Formula & Space group & experimental value & Theory & Remark & Result \\
\hline
trigonal AgLi$_{2}$LaP$_{2}$ & P-3m1, no. 164 & - & LDA (VWN) & doubtful & hole effective mass (harmonic mean over directions) 0.425 m₀ \\
1T-VS$_{2}$ & - & - & HSE06+D3(BJ) & - & lowest zone-center optical phonon frequency (negative if imaginary) 206.5 cm⁻¹ \\
orthorhombic BaIr$_{2}$B$_{2}$ & Fddd, no. 70 & - & DFT-r2SCAN & - & EPC constant λ 0.266; conduction-electron mean free path at 300 K 8.547 nm \\
cubic VPtAl & F-43m, no. 216 & - & PBEsol+DMFT & - & largest screened d-shell local moment in the paramagnetic phase 0.088 Bohr magnetons; maximum equal-time d-shell moment 1.958 Bohr magnetons \\
monoclinic NiPt$_{2}$Au$_{9}$ & C2/m, no. 12 & - & DFT-r2SCAN & - & bulk modulus B 173 GPa \\
Mg4PtCu & I422 & - & BLYP & - & volume per atom 19 Å³ per atom \\
chalcopyrite AgInSe$_{2}$ & - & band gap 1.2 eV (powder, optical band gap) & r2SCANh & - & computed smallest direct gap 0.922 eV \\
MgCdSSe & Pmm2 & - & DFT-r2SCAN & - & cell length a 4.173 Å; unit-cell parameter b 4.193 Å; lattice parameter c 5.868 Å; mass density 4.007 g/cm³; ⟨d$_{NN}$⟩ 2.512 Å \\